formula  symmetry  measured  functional  cell volume per atom [A^3/atom]
aluminum oxide Al2O3  Pm  Al2O3 (R-3c): volume 8.50 Å³/atom (diffraction)  DFT-r2SCAN  11.1
sodium barium technetium nitride NaBa2TcN4  Pmmn  -  DFT-r2SCAN  18.8